First-principles data

formula  symmetry  experimental value  theory  K_0 [GPa]
Ni2W2O9  Cmc21  -  r2SCAN+U  34
B16 Fe1 Mn3  P2/m  -  r2SCAN  281
ZrTi2NbMoN5  R3m  -  r2SCAN  296
Ta2Mn3Co  P63/mmc  -  r2SCAN  165
Ir2 Mn1 Sn1  I-4m2  -  r2SCAN  200
Be2Sc2CO3  P21  -  r2SCAN  143
K2TlBi2F10  P21/c  -  r2SCAN  34
La2 N3 Ru1  Immm  -  r2SCAN  159
BeSiO3  C2/m  -  r2SCAN  230
tetragonal MnV2O4  I4_1/amd  -  r2SCAN  176
Ba2 F3 H1  Pn-3m  -  r2SCAN  53
Hg2 Li2 O4  P-1  -  r2SCAN  56
Al5 Fe1 Nb1 V1  I4mm  -  r2SCAN  137
Ag1 Fe1 Li1 Nb1 O5  C2  -  r2SCAN  112
CuAu-type copper indium sulfide  -  CuInS2 (I-42d): bulk modulus = 75 GPa  r2SCAN  74
Fe4 Mg1 O12 V2  Cm  -  r2SCAN+U  116
Ca2 In2 O5  Pnma  -  r2SCAN  109
In2 Ni1 Pt5  I4/mmm  -  r2SCAN  210
F15 Mg2 Pd3  P-1  -  r2SCAN  40
calcium iodide (CaI2)  Pbcn  -  r2SCAN  21
Mg7 Mn6 Ni1 O14  R-3  -  r2SCAN+U  166
Fe8P  P63/mmc  -  r2SCAN  163
lithium iron arsenate (LiFeAsO4)  Pc  -  r2SCAN+U  52
B2AsP  I-42d  -  r2SCAN  155
B6 Ga1 Ti4  Cmmm  -  PBEsol  222
LiYZrON2  Imm2  -  r2SCAN+rVV10  159
C1 Co2 Cr3 Si1  Fd-3m  -  PBEsol  282
Fe4CoB3  I4/mcm  -  PBEsol  265
Cs1 Fe1 O2  Cmce  -  r2SCAN+U  36
Cd2 N3 Ti4  R-3m  -  r2SCAN  162
Ag2 F11 Sb1 Xe1  C2/c  -  r2SCAN+rVV10  25
Ca1 Mn1 N2 Zn1  P3m1  -  r2SCAN  127